Simulation summary

chalcopyrite LiGaTe2 (I-42d) by AM05 -> atomic volume 29.9 Å³ per atom
Sr2Si5N8 (Pmn21) by BEEF-vdW -> atomic volume 12.4 Å³ per atom
zircon-type neodymium vanadate by DFT-r2SCAN -> atomic volume 14.5 Å³ per atom [experiment: volume = 14.39 Å³/atom (diffraction)]
Cl3CsIn (I4/m) by DFT (LDA) -> atomic volume 29.0 Å³ per atom
KBOC (R3m) by MS2 -> atomic volume 13.0 Å³ per atom [experiment: volume = 12.99 Å³/atom (296 K, diffraction)]
black orthorhombic cesium lead iodide by RPBE -> atomic volume 54.5 Å³ per atom [experiment: volume = 44.51 Å³/atom (295 K, diffraction)]
Cu2Sc (I4/mmm) by rev-vdW-DF2 -> atomic volume 14.9 Å³ per atom
hcp Gd (P63/mmc) by BLYP -> atomic volume 34.2 Å³ per atom [experiment: volume = 33.10 Å³/atom (diffraction)]